Computed values

- Au3AlRh2S6 in C2/m: DSH theoretical band gap 2.13 eV
- NaScAg2Cl6 in R3, +1.5% biaxial strain in the (0001) plane, other dimensions held: DFT (PBEsol) static dielectric constant 11.1
- AlGa2AgLa in Imm2, orthorhombic: DFT (r2SCAN) volume 20.7 Å³/atom
- wurtzite InN in P63mc, +3% uniaxial strain along [1-100], other dimensions held: hybrid DFT (HSE06) theoretical band gap 0.54 eV; vs experiment: unstrained InN (P63mc): band gap = 0.7 eV (photoluminescence)
- Zr3S5Se in R3, rhombohedral: HSE06+D3(BJ) volume 21.8 Å³/atom
- HgCd3S2Se2 in R3m, rhombohedral, [0001]–[11-20] shear strain: +1.12%: DFT (r2SCAN) (remark: without LO-TO splitting) highest zone-center phonon frequency 280 cm-1
- CaMgS2 in P4/mmm: DFT (PBEsol) formation energy -1.78 eV/atom
- IrSF in P3m1, trigonal: HSE06+D3 theoretical smallest direct gap 3.255 eV
- Sr9Te2Se in C2/m: MACE-MPA-0 (machine-learned potential) bulk modulus 16 GPa
- NiLaO3 in Imma, orthorhombic: DFT (r2SCAN) (remark: without LO-TO splitting) highest zone-center phonon frequency 606 cm-1
- Co2ZrP2 in P-3m1, trigonal, ε = +3% along [11-20], all other strain components zero: DFT (r2SCAN) lowest optical phonon at the zone centre (negative if imaginary) 152.8 cm⁻¹
- BiSr2I in R-3m, rhombohedral: DFT (r2SCAN) elastic constant C13 13.77 GPa, elastic constant C33 31.15 GPa, elastic constant C44 13.42 GPa, Poisson's ratio (Hill average) 0.249, longitudinal speed of sound in a polycrystal 2.816 km/s, transverse speed of sound in a polycrystal 1.628 km/s
- Li2YBiTe4 in P2/m: SCAN theoretical smallest direct gap 1.637 eV
- Pd2Si in Immm, orthorhombic, constrained to the Cu2Si lattice: HISS density of states within about 0.2 eV of the Fermi level 0.296 states/eV per atom, mean Fermi velocity 10.62 10⁵ m/s
- Ga6InP7 in R3m, rhombohedral: GFN1-xTB (tight binding) volume 22.8 Å³/atom
- Sc3ZrSn2 in P-4m2: PET-MAD-S 1.6 (machine-learned potential) elastic constant C44 47.55 GPa, Poisson's ratio (Hill average) 0.245, longitudinal speed of sound in a polycrystal 4.909 km/s, transverse speed of sound in a polycrystal 2.852 km/s, elastic Debye temperature 326.2 K